DFT results

When Hf$_{5}$Te$_{4}$ [I4/m] is calculated with HSE, the mean density of states in a window of roughly ±0.4 eV centred on E$_{F}$ is 0.473 states/eV per atom. When manganese at the nickel position (MnNi) in YNi$_{3}$Cu$_{2}$ [P6/mmm] (1 in 18) is calculated with r²SCAN, the mean density of states in a window of roughly ±0.4 eV centred on E$_{F}$ is 0.705 states/eV per atom, the DOS spin polarization near E$_{F}$ is -10.81 %, the total spin moment per cell is 5.209 Bohr magnetons and the largest atomic spin magnetic moment is 3.746 Bohr magnetons. We ran GGA-PBEsol on a (010) thin film of Pd$_{3}$Te$_{2}$ (about 11 Å thick, with Se for the outermost Te) and found that its work function Φ is 4.83 eV. When Ni6Pd2Sn3Sb [Pmm2] is calculated with PET-OMat-S (machine-learned potential), the G$_{VRH}$ is 39.10 GPa, the Hill Young's modulus E$_{H}$ is 106.1 GPa, the highest Γ-point phonon frequency of the simulation cell is 277.0 1/cm, the Hill-averaged Poisson ratio is 0.357, the longitudinal acoustic velocity (polycrystalline average) is 4.484 km/s and the polycrystalline transverse sound velocity is 2.113 km/s. We ran r²SCAN on a neutral As vacancy (site 2 of 4) in HfZr2Pd4As4 [P1] (33-atom cell) and found that its average nearest-neighbor outward relaxation at the defect site is -0.156 Å and its max. displacement of host atoms is 0.557 Å. When the (010) surface of V5Ru6Zn [Cmmm] (6.3 Å film) is calculated with GGA-PBEsol, the surface formation energy is 3.04 J/m2. We ran r²SCAN+D3(BJ) on a neutral sodium monovacancy (VNa) (site 2 of 2) in NaO [P6$_{3}$/mmc] (32-atom cell, O-rich) and found that its defect formation energy is 0.55 eV. We ran GGA-PBEsol on the (100) surface of Sc5SiTe4 [I4/m] (13.6 Å film) and found that its mean density of states in a window of roughly ±0.2 eV centred on E$_{F}$ is 0.651 states/eV per atom. We ran SCAN+rVV10 on Hf$_{5}$ZrO$_{6}$ [P-6] and found that its mean density of states in a window of roughly ±0.4 eV centred on E$_{F}$ is 0.041 states/eV per atom and its E$_{mix}$ (ref. ZrO and HfO, both P-62m) is -1.797 meV atom⁻¹. We ran r²SCAN on the Zr$_{8}$Si (001) surface [I4/mmm] (8.4 Å film) and found that its work function Φ is 3.66 eV. When a neutral N interstitial in TiAl7 [P2/m] (32-atom cell, Ti-rich) is calculated with rev-vdW-DF2 (remark: doubtful: it includes the strain energy of another functional's geometry), the defect formation energy is -1.04 eV. When Cd substituting for In in InSiTe3 [P-31m] (1 in 6) is calculated with BEEF-vdW, the substitution energy E$_{sub}$ is 0.47 eV. When the (010) surface of PtGeTe [Pca21] (18.9 Å film) is calculated with r²SCAN, the surface formation energy is 0.61 J/m2. We ran r²SCAN on the (11-20) surface of Co2Pd2Ni3 [R3m] (3.9 Å film) and found that its work function Φ is 4.45 eV. We ran WC on Au substituting for Si in 2H-SiC [P63mc] (6.25% Au) (remark: doubtful: the moment doesn't fit the electron count, so bands are partly filled on this k-mesh) and found that its total spin moment per cell is 2.748 Bohr magnetons and its largest atomic spin magnetic moment is 0.552 Bohr magnetons. We ran r²SCAN on indium at the vanadium position (In$_{\mathrm{V}}$) in Ba$_{2}$VS$_{4}$ [I4/mmm] (1 in 5) and found that its lattice parameter a is 4.736 Å, its unit-cell edge length c is 15.86 Å, its mean distance between the dopant and its 6 nearest neighbours is 2.565 Å and its volume change per atom is 3.058 %. When a nanosheet of AcSbOSe$_{2}$ [P4/nmm] (1 layer) is calculated with HISS, the IP is 5.40 eV. When Ta$_{2}$W$_{2}$Mo [R-3m] is calculated with r²SCAN+SOC, the formation enthalpy is -0.08 eV per atom. We ran r²SCAN+D3(BJ) on copper at the silicon position (CuSi) in hexagonal YSi$_{2}$ (1 in 16) and found that its substitution energy E$_{sub}$ is -1.57 eV. We ran SevenNet-l3i5 (machine-learned potential) on ordered Hf$_{0.7}$Zr$_{0.3}$ [Immm] and found that its atomic volume is 22.6 Å³/atom. When the CsCaMnCl$_{6}$ (100) surface [C2] (6.9 Å film) is calculated with HSE, the electron affinity is 5.74 eV. When Sb substituting for Bi in Lu3BiO3 [C2/m] (1 in 4) is calculated with GGA-PBEsol, the mean density of states in a window of roughly ±0.4 eV centred on E$_{F}$ is 0.111 states/eV per atom. We ran r²SCAN on the MgRh$_{2}$Al (110) surface [P4/mmm] (6.4 Å film) and found that its mean nearest-neighbour distance is 2.551 Å, its z$_{max}$ − z$_{min}$ of the slab's atomic positions is 4.577 Å and its smallest interatomic separation is 2.487 Å. We ran GGA-PBEsol on ZnCo$_{5}$Al$_{3}$Si$_{6}$ [P31m] (far pair) and found that its mean density of states in a window of roughly ±0.4 eV centred on E$_{F}$ is 0.231 states/eV per atom. We ran HSE on the (110) surface of Sc3AuAl2 [P4/mmm] (9.6 Å film) and found that its work function Φ is 3.79 eV. We ran optPBE-vdW on ThMn$_{12}$ [I4/mmm] and found that its mean density of states in a window of roughly ±0.4 eV centred on E$_{F}$ is 1.444 states/eV per atom, its DOS spin polarization near E$_{F}$ is -4.64 % and its largest atomic spin magnetic moment is 1.058 Bohr magnetons. When CaLa$_{13}$Zr$_{2}$ [P4/mmm] (far pair) is calculated with PET-OMAD-S (machine-learned potential), the pair binding energy (negative = bound) is 0.108 eV. We ran Hartree-Fock on Ni substituting for Cu in Ba2Cu2Cd2S5 [C2/m] (1 in 6) and found that its theoretical largest energy gap near the Fermi level is 8.842 eV and its theoretical E$_{LUMO}$ − E$_{HOMO}$ is 8.842 eV. When undoped Ba2Cu2Cd2S5 (C2/m) is measured, the band gap is 2.21 eV (UV-vis diffuse reflectance). We ran OFR2 on Fe$_{2}$CoAuN [P4/mmm] and found that its atomic volume is 11.2 Å³/atom. When the NbFe$_{2}$In (110) surface [Fm-3m] (8.6 Å film) is calculated with HSE, the magnetic moment is 1.22 μB/atom. We ran HSE on a neutral hydrogen self-interstitial (H$_{\mathrm{i}}$) in Rb$_{2}$KCoH$_{6}$ [Fm-3m] (40-atom cell) and found that its theoretical largest energy gap near the Fermi level is 3.761 eV and its theoretical E$_{LUMO}$ − E$_{HOMO}$ is 0.000 eV. When a neutral lithium self-interstitial (Li$_{\mathrm{i}}$) in LiAg$_{3}$I$_{4}$ [I-42m] (32-atom cell, from the pure elements) is calculated with SevenNet-l3i5 (machine-learned potential), the defect formation energy is -1.15 eV.